DFT results

KAgPCl6 (C2)
functional: PET-MAD-S 1.6 (machine-learned potential)
G_VRH: 3.53 GPa
Young's modulus (Voigt–Reuss–Hill average): 9.44 GPa
Hill-averaged Poisson ratio: 0.337
longitudinal sound speed in the polycrystalline material: 2.354 km/s
transverse sound velocity vt of the polycrystalline aggregate: 1.167 km/s
Debye temperature ΘD from the average sound velocity: 128.7 K

yttrium oxyfluoride (YOF) (P21/c)
functional: r²SCAN+SOC
cell volume per atom: 14 A^3/atom
measured: YOF (R-3m): volume = 13.10 Å³/atom (diffraction)

ScHfMo4 (F-43m), at 5 GPa
functional: LDA
calculated bandgap: 0.0 eV

ordered Sn0.5Ge0.25Si0.25O2 (C2/m)
functional: PET-OMAD-S (machine-learned potential)
remark: without LO-TO splitting
highest Γ-point phonon frequency: 794 cm^-1

AlGa2N2P (P3m1), +2% equibiaxial strain in (11-20), other strain components zero
functional: HSE06
calculated bandgap: 0.0 eV

Au2SbSi (R-3m), lattice parameters set to Au2GeSb values
functional: PBEsol
resistivity–mean free path product in the basal plane: 8.166 10⁻¹⁶ Ω m²
ρ0λ along c: 9.462 10⁻¹⁶ Ω m²

Al3Mn4Si (P4/mmm), +0.75% equibiaxial strain in (001)
functional: PBEsol+DMFT
calculated bandgap: 0.0 eV

S2Se3Sn6Te (P2/m)
functional: MACE-MPA-0 (machine-learned potential)
cell volume per atom: 28 A^3/atom